Computed values

Crystal  Symmetry  Theory  Volume [Å³ per atom]  lab value
Si4 Ta3 Zr2  No. 14  MACE-MPA-0 (machine-learned potential)  17  -
Ba2 S1 Se3 Si1  No. 4  MACE-MPA-0 (machine-learned potential)  31  -
Ir1 Ni2 Pt1 Sc2  No. 12  SOGGA  15  -
Ga2Al2NP3  R3m  r2SCAN meta-GGA  18  -
Cu2 Hg1 S4 Si1  No. 121  r2SCAN meta-GGA  19  -
C40 NbSi2  P6222  MACE-MPA-0 (machine-learned potential)  15  volume 14.60 Å³/atom (diffraction)
V3Se2S2  Cm  DFT (PBEsol)  16  -
Br1 Cl5 Cs2 K1 Mo1  No. 107  DFT-LDA  29  -
Pu2 S1 Se1  No. 123  rMS-RPBEl  23  -
MnCrAl2B2  C2/m  PET-OMat-S (machine-learned potential)  11  -
Cu4 Mo1 Pt6 W1  No. 139  EAM (force field)  14  -
P2 Ti2 W1  No. 127  BLYP  15  -